DFT results

## SnO (Pmn2_1, orthorhombic), sheared by +2.25% between the [100] and [001] axes
r²SCAN+D3(BJ) results
hole effective mass m_h* harmonically averaged over directions: 0.722 m₀
E(ε) − E(0): 0.873 meV atom⁻¹
shearing stress: 0.631 GPa

## C4H14I2CoN2O6 (P2_1/c, monoclinic)
DFT-r2SCAN results
remark: doubtful
hole effective mass m_h* harmonically averaged over directions: 4.561 m₀

## CClAs (I4mm, tetragonal)
r²SCAN+D3(BJ) results
remark: doubtful
hole effective mass m_h* harmonically averaged over directions: 1.402 m₀

## Lu4Sc2RhO12 (P1, triclinic)
DFT-HSE06 results
remark: doubtful
hole effective mass m_h* harmonically averaged over directions: 1.338 m₀

## Pb5TaSb3O15 (P3m1, trigonal)
BLYP results
hole effective mass m_h* harmonically averaged over directions: 5.046 m₀

## CaGeTe2 (P4/mmm, tetragonal)
vdW-DF-cx results
remark: doubtful
hole effective mass m_h* harmonically averaged over directions: 0.124 m₀

## ordered MgTe0.2Se0.8 (Immm, orthorhombic), (100) in-plane biaxial strain of +2%
mTASK results
hole effective mass m_h* harmonically averaged over directions: 0.452 m₀

## B1 MgS
DFT-PBEsol results
hole effective mass m_h* harmonically averaged over directions: 0.484 m₀

## wurtzite InP
vdW-DF-cx results
hole effective mass m_h* harmonically averaged over directions: 0.130 m₀
measured: InP (P63mc): hole mass 0.25 m_e (nanostructure, in the basal plane, magneto-photoluminescence up to 29 T)

## ordered WS1.75Te0.25 (P3m1, trigonal)
DFT (LDA) results
remark: doubtful: the gap is so narrow that the bands may be inverted
hole effective mass m_h* harmonically averaged over directions: 1.039 m₀

## GaAsO4 (P2_1/c, monoclinic)
DFT-r2SCAN results
hole effective mass m_h* harmonically averaged over directions: 1.379 m₀
isotropic shear modulus μ (Hill approximation): 131.1 GPa
polycrystalline Young's modulus (Hill): 329.1 GPa
Poisson's ratio (Hill): 0.255
isotropic aggregate V_P: 8.112 km/s

## Ca4HfZr3S12 (Pm, monoclinic)
DFT-r2SCAN results
hole effective mass m_h* harmonically averaged over directions: 0.744 m₀

## GeHF3 (P6_3, hexagonal), at a pressure of 8 GPa
DFT (LDA) results
hole effective mass m_h* harmonically averaged over directions: 1.947 m₀

## C2N2Te2 (P212121), at 2 GPa
r²SCAN+D3(BJ) results
remark: doubtful: two programs disagree under rev-vdW-DF2
hole effective mass m_h* harmonically averaged over directions: 2.372 m₀

## C2H9N4Te4P (Cc, monoclinic), at a pressure of 2.5 GPa
DFT (LDA) results
hole effective mass m_h* harmonically averaged over directions: 0.883 m₀

## SrSbAsO6 (P312)
DFT-PBEsol results
remark: doubtful
hole effective mass m_h* harmonically averaged over directions: 4.157 m₀